Computed values

- RuCoAl2 [P4/mmm], -0.8% biaxial strain in the (001) plane: r²SCAN (remark: without LO-TO splitting) highest Γ-point phonon frequency 394 cm-1
- disodium disilicate (Na2Si2O5) [P4/mmm, no. 123], (100) in-plane biaxial strain of -1%: r²SCAN strain energy per atom 0.133 meV atom⁻¹, avg. in-plane stress (+ = tension) -0.484 GPa
- CaPd2Ge2 [I4/mmm, no. 139]: GGA-PBEsol mean atomic volume 18.4 Å3/atom
- Sn3Ge4Se4Te3 [R3m, no. 160], (0001) in-plane biaxial strain of +0.8%: GGA-PBEsol out-of-plane strain ε⊥ for the (0001) orientation -0.850 %
- TbFe3Ni6P5 [P6_3/mmc, no. 194]: GGA-PBE formation energy per atom -0.64 eV per atom
- Al4N3P [Pm, no. 6], (001) in-plane biaxial strain of +1%: GGA-PBE calculated band gap Eg 0.55 eV
- NbTa3Co8 [P3m1, no. 156]: MACE-MPA-0 (machine-learned potential) elastic stiffness constant C44 56.32 GPa
- InAuSe [Cmme, no. 67]: GGA-PBE lattice constant a 6.119 Å, cell parameter along the b axis 10.89 Å, c 6.262 Å, calculated density 6.221 g/cm3, mean distance to the closest neighbouring atom 2.623 Å
- RbLaGe2O6 [P4/mmm, no. 123]: MACE-MPA-0 (machine-learned potential) minimum optical phonon frequency ω_min at the Γ point (imaginary modes negative) 110.7 cm-1
- In3GaN4 [Cm, no. 8], 46% unlike-species pairs, Cm ordering: r²SCAN calculated density 6.733 g/cm3, mean distance to the closest neighbouring atom 2.043 Å, lattice constant a 11.20 Å, cell parameter along the b axis 6.916 Å, c 8.191 Å, lattice angle β of the conventional cell 133.0 °
- IrMn [P4/mmm, no. 123], (001) in-plane biaxial strain of +1.2%: LDA mean atomic volume 12.5 Å3/atom [measured: unstrained IrMn (P4/mmm): volume = 13.53 Å³/atom (diffraction)]
- cuprous iodide (CuI) [P-3m1, no. 164]: PBE+D2 calculated min. direct gap 1.582 eV [measured: CuI (F-43m): band gap = 2.95 eV]